[mBJ] beta-gallium sesquiselenide (Cc, #9): calculated widest band gap in the vicinity of the Fermi level = 2.098 eV, calculated HOMO-LUMO gap = 2.098 eV; vs lab value: band gap = 2.28 eV (optical absorption edge)
[PBEsol] In8Te3Se2S3 (Cm, #8), neutral Se monovacancy (site 1 of 2), supercell of 48 atoms: D(E) averaged from about 0.4 eV below to about 0.4 eV above E_F = 0.344 states/eV per atom
[PBEsol] Te (Pm-3m), (311) surface, 9.5 Å film: surface energy σ = 0.33 J/m2
[LAK] Zn4Hf3SnO12 (P-1) (remark: doubtful: it includes the strain energy of another functional's geometry): formation energy = -2.70 eV per atom
[r2SCAN] CaCu2O3 (Pmmn, #59), F at the O position (4-fold site), 1/24 substitution: a-axis length = 4.096 angstrom, lattice constant b = 10.10 angstrom, c lattice constant = 3.545 angstrom, ⟨d⟩ from the doped site to its 2 NNs = 2.000 angstrom, per-atom volume change ΔV/V_0 = 0.054 %
[LDA] Nb6CoRh (Pm-3, #200) (remark: doubtful: it includes the strain energy of another functional's geometry): formation energy = -0.16 eV per atom
[mTASK] RhTeBr, S at the Br position in a sheet, 1/12 substitution: calculated HOMO-LUMO gap = 0.557 eV
[HSE06] AgGaS2 (Pmn21), (100) surface, 7.8 Å film: calculated lowest direct bandgap = 2.757 eV; vs lab value: bulk AgGaS2 (I-42d): band gap = 2.73 eV
[PBEsol] scandium monoantimonide (P63/mmc, #194), neutral Sc-on-Sb antisite defect (site 2 of 2), supercell size: 32 atoms, chemical potential limit: Sb-rich: E_form = 5.95 eV
[r2SCAN] Ga4Al4N7As (Cm, #8), neutral interstitial O, supercell of 32 atoms: D(E) averaged from about 0.4 eV below to about 0.4 eV above E_F = 0.001 states/eV per atom
[PBEsol] Ni5Ge (C2/m, #12): net magnetization = 0.10 μ_B/atom
[SCAN+rVV10] Na2YScSe4 (P2/m, #10), neutral Y-on-Na antisite defect (site 1 of 2), 32-atom supercell, elemental reference states (remark: doubtful: it includes the strain energy of another functional's geometry): E_form = -0.20 eV